Computed values

Calculations on D022 NbAl3 with r2SCAN yield a volume of 15.8 A^3/atom.
Calculations on Ir1 Ru2 (No. 164) with PBEsol yield a ρ(300 K) of 8.0 micro-ohm cm.
Calculations on β-SiC (-1% uniaxial strain along [110]) with PET-OMat-S (machine-learned potential) yield a volume of 10.4 A^3/atom. Experiment gives unstrained SiC (F-43m) a volume of 10.35 Å³/atom (diffraction).
Calculations on HT-LiCoO2 with PET-OMAD-S (machine-learned potential) yield a volume of 7.9 A^3/atom. When it is measured, the volume is 8.06 Å³/atom (diffraction).
Calculations on rock-salt KF with PBE+D3(BJ) yield a calculated band gap of 6.14 eV. Measurements on it find a band gap of 10.9 eV.
Calculations on Be (No. 194) with LDA yield a volume of 7.6 A^3/atom. Experimentally, it has a volume of 8.11 Å³/atom (diffraction).
Calculations on rutile GeO2 (No. 136) with PBEsol yield a Voigt–Reuss–Hill shear modulus of 132.6 GPa, a modulus of elasticity (Hill average) of 333.7 GPa, a C11 of 293.3 GPa, a C12 of 172.0 GPa, a C13 of 166.8 GPa and a C33 of 534.1 GPa. As measured, it has a shear modulus of 150.9 GPa (rutile, 293 K, Hill average of single-crystal elastic constants, ultrasonic pulse), a Young's modulus of 378 GPa (tetragonal, isotropic average), a C11 of 337.2 GPa (single crystal, ultrasonics), a C12 of 188.2 GPa (single crystal, ultrasonics), a C13 of 187.4 GPa (rutile structure, 298 K) and a C33 of 599.4 GPa (rutile structure, 298 K).
Calculations on VTaC2 (P-6m2) with PBEsol yield an E_form of -0.37 eV per atom.
With LDA, we obtain for B2 LiMg an E_form of -0.07 eV per atom.
Calculations on NaH (Fm-3m) with PBEsol yield a volume of 13.7 A^3/atom. Experiment gives NaH (Fm-3m) a volume of 14.53 Å³/atom (diffraction).
With PBEsol, we obtain for AuCuGe2 (P-3m1) a D_calc of 9.918 g cm⁻³, a mean NN distance of 2.528 Å, a cell length a of 3.897 Å, a c lattice constant of 5.164 Å and an avg. NN distance at the Ge site (6 neighbors) of 2.599 Å.
Calculations on wurtzite BP with PBEsol yield a D_calc of 3.005 g cm⁻³, a mean NN distance of 1.952 Å, a cell length a of 3.180 Å, a c lattice constant of 5.275 Å and an avg. NN distance at the P site (4 neighbors) of 1.957 Å. In the lab, BP (sphalerite, F-43m) shows a density of 2.97 g/cm³ (theoretical (X-ray) density).
Calculations on cubic Rb2Se (at 1 GPa) with PBEsol on HSE06 bands+SOC yield a 300 K electron mobility averaged over x, y and z of 64.91 cm²/(V s).
With r2SCAN, we obtain for hexagonal WC (+1.2% uniaxial strain along [0001]) a volume of 10.5 A^3/atom. In experiments on unstrained WC (P-6m2), the volume is 10.38 Å³/atom (diffraction).
With PBE, we obtain for hexagonal TaB2 a volume of 9.1 A^3/atom. When it is measured, the volume is 8.90 Å³/atom (diffraction).
With PBE+SOC, we obtain for W2Ta (I4/mmm) a volume of 16.6 A^3/atom.
Calculations on AlB2-type HfB2 (P6/mmm) with PBEsol yield a cell length a of 3.127 Å, a c lattice constant of 3.447 Å, a D_calc of 11.38 g cm⁻³ and a mean NN distance of 2.036 Å. Experimentally, it has a = 3.142, c = 3.476 Å (hexagonal) and a density of 11.1 g/cm³ (C32, calculated from X-ray lattice constants).
With PBEsol, we obtain for C2 Si1 Ti1 (No. 115) (-1% biaxial strain in the (110) plane) a hole conductivity effective mass (directional harmonic mean) of 1.178 mₑ, a Voigt–Reuss–Hill shear modulus of 57.56 GPa, a modulus of elasticity (Hill average) of 157.2 GPa, a strain energy Es of 1.367 meV/atom and a half-trace of the in-plane stress tensor (compression negative) of -1.818 GPa.
With LDA, we obtain for SnN3 (R-3m) an E_form of 0.44 eV per atom.
With PBEsol, we obtain for Pb2 S1 Te2 Zn1 (No. 164) (remark: without LO-TO splitting) a highest Γ-point phonon frequency of 193 cm-1.
Calculations on wulfenite (PbMoO4) (No. 88) with r2SCAN yield a hole conductivity effective mass (directional harmonic mean) of 1.297 mₑ.
Calculations on antifluorite Na2Se (No. 225) (+3% biaxial strain in the (001) plane) with PBEsol yield a bulk modulus B of 21 GPa.
With r2SCAN, we obtain for Cs2AgBiBr6 double perovskite a Voigt–Reuss–Hill shear modulus of 9.63 GPa, a modulus of elasticity (Hill average) of 25.59 GPa, a C11 of 41.76 GPa, a C12 of 16.53 GPa and a C44 of 8.02 GPa. Measurements on Cs2AgBiBr6 (Fm-3m) find a Young's modulus of 22.6 GPa, a C11 of 40.2 GPa (single crystal, 293 K, Brillouin light scattering), a C12 of 17.6 GPa (by inelastic x-ray scattering, on a single crystal) and a C44 of 10.1 GPa (single crystal, 293 K, Brillouin light scattering).
Calculations on Cd2HgSeTe2 (I-4m2) with PBE+D3 yield a volume of 33.1 A^3/atom.